Computed values

Crystal & Symmetry & Case & Method & V/N [Å^3/atom] & experiment \\
\hline
Co3Fe & Pm-3m & - & DFT (LDA) & 10.1 & - \\
TeSe3 & P4/mmm & - & r2SCAN+D3(BJ) & 24.4 & - \\
RbO4Cl & F-43m & (001) biaxial strain, ε = +2.4% & DFT (LDA) & 17.0 & unstrained RbO4Cl (F-43m): volume = 18.65 Å³/atom (diffraction) \\
Ca2SeTe & R-3m & (10-10) biaxial strain, ε = -3% & PET-OMAD-S (machine-learned potential) & 27.0 & - \\
CoNiSi & F-43m & - & DFT (LDA) & 12.0 & - \\
BaSrHf2O6 & P4/mmm & P4/mmm chemical order, 67% hetero-pairs & PET-OMat-S+D3(BJ) (machine-learned potential) & 14.3 & - \\
Bi2Ti2Cr2O11 & C2/m & - & PBE+U & 12.2 & - \\
BaSrTi2O6 & Fm-3m & -1.5% biaxial strain in the (001) plane & rigid-ion Morse (force field) & 12.3 & - \\
HfNb3N4 & C2/c & - & DFT (PBE) & 10.9 & - \\
Co5Cu & P-62m & +3.6% [1-100] uniaxial strain & PET-OMat-S (machine-learned potential) & 11.1 & - \\
TlPb2 & P6/mmm & - & vdW-DF-cx & 30.8 & - \\
hcp Sn & - & - & DFT (r2SCAN) & 26.8 & Sn (I41/amd): volume = 27.06 Å³/atom (298 K, diffraction) \\
Pb3Se2Te & C2/c & - & GFN1-xTB (tight binding) & 27.2 & - \\
Zn3SSe2 & I-4m2 & - & DFT (r2SCAN) & 21.6 & - \\
TiGe2TaO6 & P4/mmm & - & DFT (PBEsol) & 12.1 & - \\
GaAlAsSb & R3m & +2.4% biaxial strain in the (0001) plane & PBE+D4 & 27.0 & - \\